Calculated properties

[r2SCAN+U] cubic titanium pyrophosphate (Pa-3): total magnetic moment per atom = 0.0 μ_B/atom
[r2SCAN meta-GGA] HfIrAs (P-62m): total magnetic moment per atom = 0.0 μ_B/atom
[DD-r2SCANH with spin-orbit coupling] Al2BeSiAs4 (I-42m): offset of the lowest direct gap above the band gap computed with DD-r²SCANH = 0.00 eV
[a learned potential, on a structure that the potential relaxed and DFT didn't] Au2LaAs2 (P4/nmm): V_MLIP (MLIP-relaxed geometry, not DFT-relaxed) = 21.09 Å³/atom, MLFF formation energy E_form of the MLFF-optimised structure without DFT re-optimisation = -0.573 eV/atom, energy relative to competing phases from a machine-learning potential, on a geometry optimized with the potential but not with DFT = 158 meV/atom
[HSE06 hybrid DFT] Th3ZrNi4Sn4 (P-43m): calculated smallest valence-to-conduction band separation at the same k-point = 0.37 eV, calculated band gap with SOC = 0.00 eV
[r2SCAN+rVV10] Sn4GaMg2Cu9Te16 (P-42m): shear modulus = 18 GPa, elastic modulus (E) = 47 GPa
[r2SCAN meta-GGA] Sn5As6 (P-3m1), (01-13) surface: E_surf = 0.2 J m⁻²
[HSE06 hybrid DFT] CdIr5NiMgB2 (P2/m): total magnetic moment per atom = 0.0 μ_B/atom
[HSE06 (on a learned potential's structures, which DFT didn't relax again where its forces were small, with any size correction from that potential's own relaxations, and in HSE06's lattice)] Ta2NdO5N (Pnma), ion: Cu, by: interstitial, directions: 1: lowest barrier to long-range interstitial Cu migration with the HSE06 hybrid functional = 1.65 eV
[r2SCAN+rVV10] PS (P21/c): shear modulus = 8 GPa, elastic modulus (E) = 20 GPa
[r2SCAN+rVV10] SnSi4 (I41/a): average volume per atom = 22 Å³/atom
[r2SCAN meta-GGA] NaMoO3F (P21/m): average volume per atom = 13 Å³/atom
[r2SCAN+rVV10] wolframite-type indium vanadate (P2/c): average volume per atom = 11 Å³/atom [experimental value: InVO4 (Cmcm): volume = 13.53 Å³/atom (diffraction)]
[r2SCAN meta-GGA] W4HgS8 (R-3m): formation energy from the elements = -0.8 eV/atom
[r2SCAN meta-GGA] Hf5InLa3Se3S10 (C2/m): formation energy from the elements = -1.9 eV/atom
[r2SCAN+rVV10] Ga3ZnHgAs3Se2 (Pmn21): ionisation energy of a hydrogen-like donor = 3.8 meV, hydrogenic donor radius = 135.4 Å, static dielectric constant for point-charge screening = 14.1
[r2SCAN meta-GGA] SmMgSi (Pnma) (remark: 4f moments left out; the magnetic order is undecided): largest local moment = 0.20 Bohr magnetons, μ0M = 0.10 T, modulus of the electron spin polarization P(EF) = 8 %, energy of the lowest non-ferromagnetic order relative to the ferromagnetic state = 3 meV per magnetic atom
[r2SCAN+rVV10] NaBaBi(BO3)2 (R-3): theoretical density = 5.46 g cm⁻³, cohesive energy Ec = 5.61 eV/atom
[HSE06 hybrid DFT] VLi2F6 (P42/mnm): calculated band-gap energy = 3.4 eV
[r2SCAN meta-GGA] BaThB2O6 (R-3): formation energy from the elements = -3.2 eV/atom
[r2SCAN meta-GGA] Ag3AlF6 (C2/m): formation energy from the elements = -2.3 eV/atom
[r2SCAN meta-GGA] GaRbH3 (P21/c): formation energy from the elements = -0.3 eV/atom
[DD-r2SCANH] dysprosium oxide (Dy2O3) (Pnma) (remark: 4f levels left out): offset of the lowest direct gap above the band gap computed with DD-r²SCANH = 0.00 eV
[r2SCAN meta-GGA] Ti2Si (Pnma): average vacancy-set energy = 2.03 eV
[r2SCAN meta-GGA] Al2InZr (I4/mmm): B0 = 101 GPa
[r2SCAN meta-GGA] Mn5Ge3 (P63/mcm): largest local moment = 3.45 Bohr magnetons, μ0M = 1.60 T, modulus of the electron spin polarization P(EF) = 8 %, energy of the lowest non-ferromagnetic order relative to the ferromagnetic state = 14 meV per magnetic atom [experimental value: ordered moment = 2.82 μB (hexagonal D8_8 (Mn5Si3 type), single crystal, for Mn, 2 K, isothermal dc magnetization), saturation magnetisation = 1.24 T]
[r2SCAN+rVV10] SnCa3Te4 (Pm-3m): shear modulus = 27 GPa, elastic modulus (E) = 66 GPa
[r2SCAN+rVV10] Ga2Ca4As2Te3 (R-3m): B0 = 49 GPa
[r2SCAN meta-GGA] CaYNi4Si4 (P4mm): formation energy from the elements = -0.7 eV/atom
[r2SCAN meta-GGA] TiBeC (P63/mmc): average volume per atom = 9 Å³/atom
[r2SCAN+rVV10] GeSb2Te (R3m): formation energy from the elements = 0.0 eV/atom
[r2SCAN+rVV10] Bi4Pb3Pd3 (Immm), spin-restricted: formation energy from the elements = -0.2 eV/atom